Computed values

Bi4Se3O4 (Amm2); SevenNet-0 (machine-learned potential) (remark: without LO-TO splitting); highest phonon wavenumber at q = 0 (without LO–TO splitting): 374 1/cm
V5RhZn2 (P-4m2, No. 115); GGA-PBEsol (remark: without LO-TO splitting); highest phonon wavenumber at q = 0 (without LO–TO splitting): 300 1/cm
1T-vanadium disulfide, -1.2% uniaxial strain parallel to [11-20]; HSE06+D3(BJ) (remark: without LO-TO splitting); highest phonon wavenumber at q = 0 (without LO–TO splitting): 446 1/cm [lab value: unstrained VS2 (P-3m1): highest zone-centre phonon = 390 cm⁻¹ (powder, 5 K, far-infrared absorption in a CsI pellet)]
ZnAl3 (C2/m, No. 12); HSE (remark: without LO-TO splitting); highest phonon wavenumber at q = 0 (without LO–TO splitting): 313 1/cm
AuNO2F6 (P2/m), at 1 GPa; rVV10 (remark: without LO-TO splitting); highest phonon wavenumber at q = 0 (without LO–TO splitting): 2311 1/cm
Pd2AgZn (Fm-3m), at 4 GPa; GGA-PBEsol (remark: without LO-TO splitting); highest phonon wavenumber at q = 0 (without LO–TO splitting): 215 1/cm
Ti2PdNi3Al2 (P-4m2, No. 115); r²SCAN (remark: without LO-TO splitting); highest phonon wavenumber at q = 0 (without LO–TO splitting): 346 1/cm
TiMo3S5Te3 (P3m1); r2SCAN+D3(BJ) (remark: without LO-TO splitting); highest phonon wavenumber at q = 0 (without LO–TO splitting): 441 1/cm
SiO2 (P6322), +2.4% uniaxial strain along [0001]; AM05 (remark: without LO-TO splitting); highest phonon wavenumber at q = 0 (without LO–TO splitting): 1189 1/cm [lab value: unstrained SiO2 (P42/mnm): highest zone-centre phonon = 966.2 cm⁻¹ (Raman)]
Ta3Sn (Cmcm, No. 63); r²SCAN (remark: without LO-TO splitting); highest phonon wavenumber at q = 0 (without LO–TO splitting): 210 1/cm
CaInGeH (P3m1); SevenNet-0 (machine-learned potential) (remark: without LO-TO splitting); highest phonon wavenumber at q = 0 (without LO–TO splitting): 864 1/cm
ScSBr (C2/m, No. 12); HSE06+D3(BJ) (remark: without LO-TO splitting); highest phonon wavenumber at q = 0 (without LO–TO splitting): 352 1/cm
Fe6ZnGe (P4/mmm, No. 123); GGA-PBEsol (remark: without LO-TO splitting); highest phonon wavenumber at q = 0 (without LO–TO splitting): 305 1/cm
calcium nitride hydride (Ca2NH) (P-3m1, No. 164); HSE (remark: without LO-TO splitting); highest phonon wavenumber at q = 0 (without LO–TO splitting): 777 1/cm
magnesium indium telluride (MgIn2Te4) (P-42m, No. 111); r²SCAN (remark: without LO-TO splitting); highest phonon wavenumber at q = 0 (without LO–TO splitting): 258 1/cm
D019 Fe3Ga, +1.6% uniaxial strain parallel to [0001]; HSE (remark: doubtful; without LO-TO splitting); highest phonon wavenumber at q = 0 (without LO–TO splitting): 285 1/cm
RbYIn2F6 (R3), at 1.5 GPa; HSE (remark: without LO-TO splitting); highest phonon wavenumber at q = 0 (without LO–TO splitting): 455 1/cm
Mg2Zn2S3Se (P3m1, No. 156); LDA (remark: without LO-TO splitting); highest phonon wavenumber at q = 0 (without LO–TO splitting): 401 1/cm
InGaS2 (P3m1, No. 156); LDA (remark: without LO-TO splitting); highest phonon wavenumber at q = 0 (without LO–TO splitting): 330 1/cm
HfZr2TiO8 (P-42m, No. 111), under biaxial strain of -0.5% in the (100) plane; GGA-PBEsol (remark: without LO-TO splitting); highest phonon wavenumber at q = 0 (without LO–TO splitting): 731 1/cm
MgHfPd2 (Fm-3m); SOGGA (remark: without LO-TO splitting); highest phonon wavenumber at q = 0 (without LO–TO splitting): 276 1/cm
LuZr2N3 (P-3m1, No. 164); PET-OMat-S (machine-learned potential) (remark: without LO-TO splitting); highest phonon wavenumber at q = 0 (without LO–TO splitting): 529 1/cm
CuAu-type NbIr; PET-OMAD-S (machine-learned potential) (remark: without LO-TO splitting); highest phonon wavenumber at q = 0 (without LO–TO splitting): 206 1/cm
Sr2ZnCd3Sn2Si2 (C2, No. 5), lattice parameters set to Sr2ZnCd3Ge2Si2 values; PET-OMat-S (machine-learned potential) (remark: without LO-TO splitting); highest phonon wavenumber at q = 0 (without LO–TO splitting): 345 1/cm